Within PET-OMat-S (machine-learned potential), AlC₂InV₄ (P6̄m2) is found to have a Voigt–Reuss–Hill shear modulus of 111.0 GPa, a Young's modulus (Voigt–Reuss–Hill average) of 267.5 GPa, an elastic stiffness coefficient c11 of 291.6 GPa, an elastic stiffness coefficient c12 of 66.76 GPa, an elastic stiffness coefficient c13 of 91.16 GPa and an elastic stiffness coefficient c33 of 277.2 GPa. Cl₆HgRbTl (P312) (on the lattice of CsHgTlCl6) was studied in BLYP, where its calculated Eg^dir equals 2.073 eV. Hg₂STe (R3m) was studied in PET-OMat-S (machine-learned potential), where its volume equals 31.8 Å^3/atom. Within r²SCAN+D3(BJ), β-krypton(II) fluoride (at 4 GPa) is found to have an average electron effective mass of 0.87 m_0. FeNbO₃ (R3̄c) was studied in r2SCAN, where its ρ_calc equals 5.731 g/cm^3, its average distance from each atom to its closest neighbor equals 1.969 Å, its lattice parameter a equals 5.235 Å, its c-axis lattice parameter equals 14.41 Å and its average of the 3 shortest interatomic distances from the Fe site equals 1.950 Å. Within HSE06, K2PdBr3Cl (Amm2) is found to have a volume of 34.0 Å^3/atom. AuHf₈Ru₃ (P4/mmm) was studied in PET-OMat-S (machine-learned potential) (remark: without LO-TO splitting), where its ω_max(Γ) equals 175 cm-1. C₁₂H₇NO₃ (P1̄) (at 2 GPa) was studied in rVV10, where its calculated Eg^dir equals 1.711 eV. Within r2SCAN, Cd₄Hf₃O₁₂Sn (P1̄) is found to have a lattice parameter a of 5.496 Å, a cell parameter along the b axis of 5.650 Å, a c-axis lattice parameter of 7.948 Å, a ρ_calc of 8.718 g/cm^3, an average distance from each atom to its closest neighbor of 2.111 Å and a distance from oxygen to the closest atom in its first coordination shell of 2.063 Å. Ge₂Pt₂SeTe (P2₁) was studied in TASK, where its calculated Eg^dir equals 0.958 eV. Within AM05, Al₄GeSe₁₀Zr (Amm2) is found to have a N(E) within ~0.4 eV of EF of 0.193 states/eV per atom. Within r²SCAN+D3(BJ), Al₂CdO₆Sn (P3̄m1) (+2% biaxial strain in the (0001) plane, other dimensions held) is found to have an E_strain of 10.73 meV/atom and an average in-plane stress (tensile positive) of 7.556 GPa. Pd₈Zn₃ (C2/m) was studied in r2SCAN, where its average of the 12 shortest interatomic distances from the Zn site equals 2.744 Å. RuSc₄ (I4/m) (on the lattice of Sc4Co) was studied in PBEsol, where its N(E) within ~0.2 eV of EF equals 1.077 states/eV per atom. CuIn₄O₇ (C2/m) was studied in r²SCAN+rVV10, where its N(E) within ~0.4 eV of EF equals 0.079 states/eV per atom. CoNiPtTa (F4̄3m) was studied in PBEsol, where its heat of formation equals -0.30 eV atom⁻¹. Measurements on NbB2 (P6/mmm) find a Young's modulus of 539 GPa (powder). Within PBEsol, AlB2-type niobium diboride is found to have a N(E) within ~0.2 eV of EF of 0.337 states/eV per atom, an average band velocity magnitude at EF of 8.279 10⁵ m/s, a Voigt–Reuss–Hill shear modulus of 219.0 GPa, a Young's modulus (Voigt–Reuss–Hill average) of 529.2 GPa, an elastic stiffness coefficient c11 of 617.5 GPa and an elastic stiffness coefficient c12 of 123.3 GPa. MnH₂ (manganese(II) hydride) (I4/mmm) (at 15 GPa) was studied in LDA (remark: not the ground state), where its volume equals 4.8 Å^3/atom. Within rev-vdW-DF2, FeNiS (P3̄m1) is found to have a volume of 12.6 Å^3/atom. Within r2SCAN, BiCsKLaS₄ (P2/m) is found to have a heat of formation of -1.53 eV atom⁻¹. Within MS-B86bl, CaGa₄O₇ (C2/c) (+3% shear strain between [100] and [010]) (remark: doubtful: the cell may not be fully relaxed) is found to have a calculated Eg^dir of 3.102 eV. UNiP2 (P4/nmm) (+1.5% biaxial strain in the (001) plane, other dimensions held) was studied in PBEsol, where its net spin moment equals 0.28 μB/atom. C₈Mo₃Si₅ (P3m1) was studied in mBEEF, where its volume equals 11.2 Å^3/atom. CGeSn (P2/c) was studied in PBEsol (remark: doubtful: the cells may differ in a second way, such as a distortion that only some of them made, so their differences needn't come from the stated change), where its N(E) within ~0.4 eV of EF equals 0.092 states/eV per atom. Within vdW-DF, Co₂Mg₃Sc₂ (C2/m) (-2.4% uniaxial strain along [001], other dimensions held) is found to have a N(E) within ~0.2 eV of EF of 0.686 states/eV per atom. S₂Se₂Te₃Zn₇ (R3m) was studied in HSE06, where its calculated Eg equals 1.32 eV. Within MGGAC, KP₆Rb (I422) is found to have an average electron effective mass of 0.71 m_0. Within SCAN+rVV10, CrF₆Hf (I4/mmm) (spins alternating (101) planes) is found to have a net spin moment of 0.00 μB/atom. Within PBEsol, AgCu₄Rh₃ (P2/m) is found to have a N(E) within ~0.2 eV of EF of 0.850 states/eV per atom. CSV₂ (P6₃/mmc) was studied in LDA, where its heat of formation equals -0.90 eV atom⁻¹. Within HISS, CrCu₇ (Fm3̄m) is found to have a calculated Eg of 0.00 eV. Within r²SCAN+D3(BJ)-ATM, Nb2SnVS8 (Pmm2) is found to have a volume of 20.4 Å^3/atom.